At the r2SCAN+D3(BJ) level, a 2D form of TaV3Te8 (R-3m, No. 166) (1-layer slab) (remark: doubtful: the cells may differ in a second way, such as a distortion that only some of them made, so their differences needn't come from the stated change) shows a cleavage energy Ecl of 0.4 J m⁻². At the GGA-PBEsol level, the (100) surface plane of IrSbS (Pca21, No. 29) (film thickness 6.0 Å) shows a surface formation energy of 1.2 J m⁻². At the MACE-MPA-0 (machine-learned potential) level, the (100) surface plane of ScMo5 (C2/m, No. 12) (film thickness 14.3 Å) shows a surface formation energy of 3.1 J m⁻². At the LDA level, Ge at the Se position in Ga2Se2Te (I41md, No. 109) (1 of 16 replaced) (remark: doubtful: it includes the strain energy of another functional's geometry) shows a substitution energy E_sub of 2.2 eV. At the HISS level, Sn at the Zn position (site 2 of 2) in 4H-ZnS (1 of 16 replaced) shows a calculated width of the largest electronic gap close to EF of 1.994 eV and a calculated ε(lowest unoccupied) − ε(highest occupied) of 1.994 eV. Experiment gives undoped ZnS (4H, P63mc) a band gap of 3.85 eV. At the rev-vdW-DF2 level, the (100) surface of Mg3PdCu (Cmcm) (8.9 Å film) (remark: doubtful: it includes the strain energy of another functional's geometry) shows a surface formation energy of 1.1 J m⁻². At the TM level, the (11-20) surface of In2Al2BAs5 (R3m) (8.0 Å film) shows an ionization potential (IP) of 5.1 eV. At the rigid-ion Morse (force field) level, MgSc2SnO6 (P-3m1, No. 164) shows a B0 of 153 GPa. At the GGA-PBEsol level, HgMg2ZnTe4 (Pmm2, No. 25) shows a longitudinal acoustic velocity (polycrystalline average) of 3.347 km/s, a transverse elastic wave velocity in the polycrystal of 1.635 km/s and a Debye temperature (elastic) of 172.0 K. At the HSE level, the (110) surface plane of Sc5RhAu4 (P4/mmm, No. 123) (film thickness 7.0 Å) shows a work function of 3.6 eV. At the GGA-PBEsol level, Sr2Pt4Zn3Al (P-4m2, No. 115) shows a B0 of 105 GPa. At the GGA-PBEsol level, a neutral Pb vacancy (site 3 of 4) in Pb4Sn3S7 (Cm, No. 8) (pure-element reservoirs, 42-atom supercell) shows a formation energy of 1.5 eV. At the GGA-PBEsol level, Ag at the Ni position (site 3 of 5) in HfNi12Al3 (P4/mmm, No. 123) (4.17% Ag doping) shows a unit-cell edge length a of 3.612 angstrom, a unit cell dimension c of 14.09 angstrom, an average nearest-neighbor distance at the 12-coordinate dopant site of 2.564 angstrom and a relative change in mean atomic volume of 1.822 %. At the OFR2 level, P at the As position (next to 6 Hf) in Hf3ZrBi2As2 (P3m1, No. 156) (1 of 8 replaced) (remark: doubtful: it includes the strain energy of another functional's geometry) shows a substitution energy E_sub of -0.8 eV. At the r²SCAN level, BaNb2O6 (Pbam, No. 55) shows a calculated Eg (direct) of 3.627 eV. In the lab, BaNb2O6 (C2221) shows a band gap of 3.77 eV (powder, diffuse reflectance). At the r²SCAN level, Zn at the Al position in Sc6Al2CN (I4/mmm, No. 139) (1 of 6 replaced) shows a density of states within about 0.4 eV of the Fermi energy of 0.321 states/eV per atom.